We ran GFN1-xTB (tight binding) on monoclinic In₄BP₅ [Cm, #8] ((001) plane strained biaxially by +2%, remaining dimensions unchanged) and found that its total energy per atom referenced to zero strain is 8.966 meV/atom and its mean in-plane stress σ_∥ (positive = tensile) is 2.971 GPa.
When monoclinic BaNi₂As₂ [C2/m, #12] ((001) in-plane biaxial strain of -1.6%) is calculated with WC, the mean density of states in a window of roughly ±0.2 eV centred on E_F is 0.687 states/eV per atom.
We ran LAK on GdCo5 [P6/mmm] (-3% uniaxial strain along [0001]) and found that its mean density of states in a window of roughly ±0.2 eV centred on E_F is 1.152 states/eV per atom, its spin polarization near the Fermi level is -67.55 % and its largest on-site spin moment is 6.531 μB.
When LiRuP [P-62m] is calculated with PET-OMat-S (machine-learned potential), the enthalpy of formation is -0.62 eV per atom.
We ran PBE on trigonal PbSi₅Ge₆ [P3m1, #156] (under uniaxial strain of +3% in the [0001] direction, other dimensions fixed) and found that its theoretical bandgap is 0.00 eV.
We ran PBE on ilmenite lithium niobate and found that its average volume per atom is 11.4 Å³ per atom. In the lab, it shows a volume of 11.26 Å³/atom (diffraction).
When WNbS4 [P-6m2] (at 1.5 GPa) is calculated with LDA, the mean density of states in a window of roughly ±0.2 eV centred on E_F is 0.427 states/eV per atom.
We ran PBEsol on HfWO5 [Pm] (+1.5% biaxial strain in the (100) plane) and found that its maximum distance from W to its first-shell neighbors is 2.038 Å and its out-of-plane strain normal to (100) is -0.877 %.
When hexagonal tantalum carbide [P6₃mc, #186] is calculated with LDA, the theoretical bandgap is 0.00 eV.
We ran PBEsol on ZnSiN2 [P3m1] (-1% uniaxial strain along [0001]) (remark: without LO-TO splitting) and found that its maximum zone-center phonon frequency (no LO-TO splitting) is 1006 cm^-1.
We ran RPBE on rhombohedral sodium tetrachloroindate [R-3m, #166] (remark: doubtful) and found that its hole effective mass m_h* harmonically averaged over directions is 1.748 m0.
When monoclinic LiZr₂S₄ [C2/m, #12] ((100) in-plane biaxial strain of -1.2%) is calculated with r2SCAN, the mean density of states in a window of roughly ±0.2 eV centred on E_F is 0.317 states/eV per atom, the total energy per atom referenced to zero strain is 3.283 meV/atom and the mean in-plane stress σ_∥ (positive = tensile) is -2.099 GPa.